DFT results

1. LuGa2AlO6 (space group R3), R3-type order, 23% pairs of dissimilar atoms: PBE+D3 computed band gap 3.07 eV
2. GaAl3O6 (space group R3), uniaxially strained by -3% along [0001]: PBE0@PBE computed band gap 6.99 eV [lab value: GaAl3O6 (alloy, R-3c): band gap = 7.88 eV (film, XPS energy-loss onset)]
3. ZnGeSi2N4 (space group I-4), pressure: 1.5 GPa: GGA-PBE computed band gap 0.00 eV
4. Ag2Cu3NiSn2 (space group Pm): r²SCAN computed band gap 0.00 eV